Computed values

SnInNaO4 (I-4) / PBEsol / elastic constant C33: 40.72 GPa / elastic constant C44: 21.75 GPa / Poisson's ratio (Hill average): 0.350 / longitudinal speed of sound in a polycrystal: 3.583 km/s / transverse speed of sound in a polycrystal: 1.719 km/s / elastic Debye temperature: 219.1 K
rhombohedral WS2, under an applied pressure of 2 GPa / GFN1-xTB (tight binding) / volume: 16.4 Å³ per atom [lab value: WS2 (R3m) at ambient pressure: volume 17.74 Å³/atom (diffraction)]
AlCo3Mn2 (Cmmm) / HSE06 (remark: doubtful; without LO-TO splitting) / highest zone-center phonon frequency: 325 cm⁻¹
2H-WTe2, +1.6% [0001] uniaxial strain / rVV10 / lowest optical phonon at the zone centre (negative if imaginary): 18.57 cm⁻¹
TaNb (Cmmm) / PET-OMAD-S (machine-learned potential) (remark: without LO-TO splitting) / highest zone-center phonon frequency: 172 cm⁻¹
In2CdTe2Se2 (C2) / r2SCAN-L (remark: doubtful: it includes the strain energy of another functional's geometry) / formation energy: -0.58 eV per atom
TiCo3Zn2 (P4/mmm) / HSE06 (remark: without LO-TO splitting) / highest zone-center phonon frequency: 320 cm⁻¹
Al2CuPd (Fm-3m) / r²SCAN / density of states within about 0.2 eV of the Fermi level: 0.195 states/eV per atom / mean Fermi velocity: 12.49 10⁵ m/s / Drude plasma energy (mean over directions): 7.666 eV / resistivity times mean free path, ρλ (mean over directions): 10.38 10⁻¹⁶ Ω m²